Simulation summary

Within MS-PBEl, monoclinic Y₄AsSb₂Se in P2/m is found to have a V/N of 27 Å^3/atom.
Within DFT-r2SCAN, cubic PuRu in Pm3̄m (remark: doubtful) is found to have a V/N of 20 Å^3/atom. In the lab, it shows a volume of 19.03 Å³/atom (diffraction).
Within DFT-r2SCAN, trigonal Pb₃Hg₅Se₈ in P3m1 is found to have a V/N of 33 Å^3/atom.
Within PET-OMat-S (machine-learned potential), monoclinic Ni₂AuAgIn₄ in P2/m is found to have a V/N of 21 Å^3/atom.
Within HSE06+D3, C16H11IO in P1 is found to have a V/N of 11 Å^3/atom.
monoclinic ordered Pb₂SnS₁.₅Se₁.₅ in Cm (under biaxial strain of -1% in the (100) plane) was studied in PET-OMAD-S (machine-learned potential), where its V/N equals 26 Å^3/atom.
rhombohedral AgTi₄ in R3̄m was studied in DFT-r2SCAN, where its V/N equals 17 Å^3/atom.
monoclinic PbBi₄S₇ in Cm was studied in r²SCAN+rVV10, where its V/N equals 26 Å^3/atom.
Ga2B2As3Sb in P3m1 (+2% biaxial strain in the (10-10) plane) was studied in DFT-HSE06, where its V/N equals 20 Å^3/atom.
orthorhombic SnPb₂STe₂ in Imm2 was studied in PET-OMat-S (machine-learned potential), where its V/N equals 32 Å^3/atom.
Within LAK, tetragonal YAu₂SnAl in P4/nmm is found to have a V/N of 22 Å^3/atom.
Within MACE-MPA-0 (machine-learned potential), Ti3Rh6SnGe2 in Immm is found to have a V/N of 15 Å^3/atom.
tetragonal Hf₂CrIr in P4/mmm was studied in DFT-r2SCAN, where its V/N equals 17 Å^3/atom.
Within r²SCAN+rVV10, trigonal NbSn₃S₂Se₆ in P3m1 is found to have a V/N of 25 Å^3/atom.
W2Ir3Zn in P4/mmm was studied in DFT-r2SCAN, where its V/N equals 15 Å^3/atom.
orthorhombic LaYbSe₂S in Cmc2₁ (+1.5% [010] uniaxial strain) was studied in DFT-PBEsol, where its V/N equals 25 Å^3/atom.
Within DFT-PBEsol, tetragonal Pd₅Au in P4/mmm is found to have a V/N of 15 Å^3/atom.
Within DFT-r2SCAN, orthorhombic Ba₂SrY₃Ag₃Sn₃ in Imm2 is found to have a V/N of 30 Å^3/atom.
MgCu2SiSSe3 in Cm (+0.8% biaxial strain in the (001) plane) was studied in PET-MAD-S 1.6 (machine-learned potential), where its V/N equals 21 Å^3/atom.
orthorhombic TaCo₂ in Cmmm was studied in SevenNet-0 (machine-learned potential), where its V/N equals 13 Å^3/atom. Measurements on TaCo2 (Fd-3m) find a volume of 12.59 Å³/atom (diffraction).
Within DFT-PBEsol, orthorhombic ordered Hg₀.₅Mg₀.₅Se in Cmc2₁ is found to have a V/N of 27 Å^3/atom.
Na3GaI4 in I4/mmm was studied in PET-OMat-S (machine-learned potential), where its V/N equals 36 Å^3/atom.
tetragonal Sr₄Li₃AgTe₄F₄ in I4̄2m (-3% [110] uniaxial strain) was studied in MACE-MPA-0 (machine-learned potential), where its V/N equals 22 Å^3/atom.
monoclinic NbSnS₂Se₂ in C2/m was studied in rVV10, where its V/N equals 24 Å^3/atom.